Simulation summary

DFT (PBE) predicts that orthorhombic Ti2ZrHfO8 (C222, #21) (-1.5% uniaxial strain along [010]) has a cell volume per atom of 13.0 A^3/atom. DFT (PBEsol) gives Cd2Zn3S4Se (R3m) (at 1 GPa) a cell volume per atom of 21.7 A^3/atom. DFT (PBE) gives wurtzite SiGe (P63mc) a cell volume per atom of 22.1 A^3/atom. When unstrained Ta2O5 (Pmmm) is measured, the volume is 12.73 Å³/atom (diffraction). DFT (PBEsol) gives orthorhombic Ta2O5 (Pmmn, #59) (-1.2% biaxial strain in the (001) plane) a cell volume per atom of 13.6 A^3/atom. DFT (PBE) gives WGeSiO6 (P2) a cell volume per atom of 16.5 A^3/atom. DFT (PBE) predicts that W4Mn2B (Fd-3m) has a cell volume per atom of 13.5 A^3/atom. In the lab, unstrained ZnKP (P63/mmc) shows a volume of 24.48 Å³/atom (diffraction). revPBE gives hexagonal ZnKP (P63/mmc, #194) (+1% biaxial strain in the (0001) plane) a cell volume per atom of 26.4 A^3/atom. DFT (PBEsol) predicts that tetragonal In2KCAs (P4mm, #99) has a cell volume per atom of 25.7 A^3/atom. MACE-MPA-0 (machine-learned potential) gives monoclinic WTaTiN3 (Pm, #6) (at 3 GPa) a cell volume per atom of 10.1 A^3/atom. DFT (PBE) gives tetragonal Al6WTi (P4/mmm, #123) (-2.4% biaxial strain in the (001) plane) a cell volume per atom of 14.8 A^3/atom. DFT (PBE) predicts that tetragonal ordered InSb0.6As0.4 (I-4m2, #119) (-2.25% biaxial strain in the (001) plane) has a cell volume per atom of 33.0 A^3/atom. When unstrained MnB2 (P6/mmm) is measured, the volume is 7.92 Å³/atom (diffraction). PET-OMat-S (machine-learned potential) predicts that hexagonal MnB2 (P6/mmm, #191) (+2.25% biaxial strain in the (0001) plane) has a cell volume per atom of 7.7 A^3/atom. WC predicts that MoWO5 (I4mm) has a cell volume per atom of 17.6 A^3/atom. r2SCAN meta-GGA predicts that trigonal ordered InAs0.5Sb0.5 (P3m1, #156) has a cell volume per atom of 31.8 A^3/atom. DFT (PBE) gives tetragonal Ga8FeLa2 (P4/mmm, #123) a cell volume per atom of 20.4 A^3/atom. DFT (PBE) predicts that orthorhombic Os4RuPd (Cmme, #67) has a cell volume per atom of 14.9 A^3/atom.